TcMo5SrK9O24 (P1)
functional: HSE06
net magnetic moment μ: 0.00 μB per atom

NiFeHfO5 (P-1)
functional: r²SCAN+U
highest magnetic moment on any atom: 3.83 Bohr magnetons
saturation magnetization: 0.00 T
ferromagnetic stabilization energy relative to the lowest competing magnetic order: -72.1 meV per magnetic atom

Hg2Cd3Se5 (Cmc21)
functional: r²SCAN+rVV10
calculated band gap: 0.38 eV

rhombohedral BFO (R3c), transition: Néel
functional: HSE06 fit to orders, Monte Carlo
Néel temperature TN from a fit to HSE06 energies of magnetic orderings: 502 K
observed: Néel temperature 650 K

Cd2SeI2 (Cmc21)
functional: r²SCAN+D4
ΔHf: -0.72 eV per atom

lanthanum cerium aluminum oxide (LaCeAl2O6) (I-42m)
functional: r²SCAN
density: 6.58 g/cc
energy relative to competing phases: 3 meV atom⁻¹
energy of cohesion: 6.80 eV per atom

iron aluminum nitride (Fe3AlN4) (P-43m)
functional: HSE06
calculated smallest direct gap: 2.67 eV

titanium tantalum nitride (Ti2TaN2) (C2/m)
functional: r²SCAN
volume: 11.5 Å³ per atom

AlNaPo2(101) surface (I-42d)
functional: r²SCAN
remark: may be polar
surface formation energy: 0.37 J m-2

NbO(PO4) (niobyl phosphate) (P-1), (110) facet
functional: r²SCAN
surface formation energy: 0.47 J m-2

titanium ruthenium oxide (TiRuO4) (P21/c)
functional: r²SCAN
highest magnetic moment on any atom: 0.92 Bohr magnetons
saturation magnetization: 0.00 T
magnitude of the spin polarisation of the Fermi-level density of states: 0.00 %

lanthanum palladium iridium oxide (La2PdIrO6) (Pnma)
functional: r²SCAN
volume: 13.6 Å³ per atom

calcium manganese aluminum silicide (CaMn4Al6Si2) (Immm), double counting: fixed, bands: pbesol, kelvin: 600
functional: PBEsol+DMFT at 600 K with a fixed double counting
magnetic-ion PDOS normalized to the total DOS at the poorer DMFT gap edge (0 when the gap is absent or determined by a wide band): 0.00 %

palladium titanium oxide (PdTiO4) (P21/c), nonmagnetic calculation
functional: r²SCAN
calculated band gap: 0.76 eV

indium gallium aluminum oxide (InGa2AlO6) (P-1)
functional: r²SCAN
density: 5.70 g/cc
energy relative to competing phases: 14 meV atom⁻¹
energy of cohesion: 5.19 eV per atom

Zr4Sc2O8Se2S (P3m1)
functional: r²SCAN+rVV10
ΔHf: -3.22 eV per atom

barium zinc oxide (Ba3Zn2O5) (Pbcn)
functional: r²SCAN
calculated band gap: 3.16 eV

bismuth osmium oxide (BiOsO4) (Pnna)
functional: r²SCAN
volume: 13.0 Å³ per atom

AlBeZnLiO4 (I-4)
functional: r²SCAN+rVV10
volume: 9.3 Å³ per atom

manganese hafnium nitride (MnHfN) (P21/m)
functional: r²SCAN
highest magnetic moment on any atom: 3.21 Bohr magnetons
saturation magnetization: 0.00 T
magnitude of the spin polarisation of the Fermi-level density of states: 0.00 %
ferromagnetic stabilization energy relative to the lowest competing magnetic order: -11.9 meV per magnetic atom

BiAg2GeO5 (P21/c)
functional: r²SCAN+rVV10
highest magnetic moment on any atom: 0.37 Bohr magnetons
saturation magnetization: 0.00 T
ferromagnetic stabilization energy relative to the lowest competing magnetic order: -19 meV per magnetic atom

barium nickel oxide (Ba3Ni2O5) (Cmcm)
functional: PET-OMat, harmonic, on a structure that the potential relaxed and DFT didn't
lowest Γ-point optical phonon frequency from a machine-learned potential (negative if imaginary): 31 cm⁻¹
ML-potential frequency of the top Gamma-point phonon excluding the LO shift: 620 cm⁻¹
lowest phonon frequency at cell-doubling wavevectors from a machine-learning potential (negative if imaginary): 23 cm⁻¹
imaginary soft-mode frequency from an ML potential (most negative value, 0 if none): 0 cm⁻¹
MLIP maximum phonon frequency: 626 cm⁻¹
⟨ωph⟩ (ML potential): 225 cm⁻¹

CaPb3Se4 (Pm-3m)
functional: r²SCAN+rVV10
density: 7.18 g/cc
energy relative to competing phases: 11 meV atom⁻¹
energy of cohesion: 3.87 eV per atom

perovskite TiYO3
functional: r²SCAN+U
net magnetic moment μ: 0.20 μB per atom
observed: saturation moment per atom 0.16 μB (orthorhombic GdFeO3-type perovskite, single crystal, magnetometry)